## cubic NaI in Fm-3m, -4.5% uniaxial strain parallel to [111]
PBE+D3 results
average electron effective mass: 0.27 m₀

## rhombohedral ZnHgF3 in R-3c
SevenNet-l3i5 (machine-learned potential) results
remark: without LO-TO splitting
maximum zone-center phonon frequency (no LO-TO splitting): 455 cm⁻¹

## trigonal TiMoSe2 in P-3m1
PET-OMat-S (machine-learned potential) results
bulk modulus: 131 GPa

## orthorhombic CaMg3H8 in Immm
PBE+D3(BJ) results
volume: 11 Å3/atom

## trigonal In2NP in P3m1, +1.6% isotropic strain within the (10-10) plane
PET-OMat-S (machine-learned potential) results
strain energy: 4.480 meV/atom
direction-averaged in-plane stress σ_ip (positive for tension): 2.163 GPa

## A15 Mo3Ga in Pm-3n
GGA-PBEsol results
mean density of states in a window of roughly ±0.2 eV centred on E_F: 0.449 states/eV per atom

## AlB3N4 in Pmm2, at 4 GPa
PBE+D3(BJ) results
maximum distance from B to its first-shell neighbors: 1.575 Å
relative change in volume ΔV/V_0: -8.986 %

## L21 MnFe2Ge
GGA-PBEsol results
calculated density: 8.974 g/cm³
average nearest-neighbor distance: 2.432 Å
lattice parameter along the a axis: 5.616 Å
average nearest-neighbor distance at the 8-coordinate Ge site: 2.432 Å

## cubic SrTiO3 in Pm-3m
GGA-PBEsol results
E_f: -3.3 eV atom⁻¹
experiment: formation enthalpy -1680.7 kJ/mol (298 K)

## cubic BaSrFeBiO6 in F-43m, at 8 GPa
GGA-PBE results
remark: not the ground state
maximum local spin moment: 2.507 Bohr magnetons

## SnSi5C6 in P3m1, -2% uniaxial strain along [0001]
GFN1-xTB (tight binding) results
strain energy: 5.836 meV/atom
uniaxial stress (tension positive): -8.149 GPa

## SrPbF4 in P4/mmm
GGA-PBEsol results
lattice parameter along the a axis: 4.117 Å
unit cell dimension c: 5.830 Å
calculated density: 6.231 g/cm³
average nearest-neighbor distance: 2.509 Å

## cubic InN in F-43m, under biaxial strain of -4.5% in the (001) plane, other dimensions fixed
GFN1-xTB (tight binding) results
remark: without LO-TO splitting
maximum zone-center phonon frequency (no LO-TO splitting): 476 cm⁻¹
experiment: InN (F-43m): highest zone-centre phonon 457 cm⁻¹ (film, Raman scattering)

## anatase-type SnO2 in I41/amd, on the lattice of ZrO2
DFT-LDA results
remark: doubtful; without LO-TO splitting
maximum zone-center phonon frequency (no LO-TO splitting): 725 cm⁻¹
experiment: unstrained SnO2 (P42/mnm): highest zone-centre phonon 781 cm⁻¹ (Raman)

## hexagonal CdS, +1.6% isotropic strain within the (0001) plane
SevenNet-0 (machine-learned potential) results
strain energy: 3.240 meV/atom
direction-averaged in-plane stress σ_ip (positive for tension): 1.207 GPa

## rhombohedral AuIn in R-3m
LDA+SOC results
mean density of states in a window of roughly ±0.2 eV centred on E_F: 0.356 states/eV per atom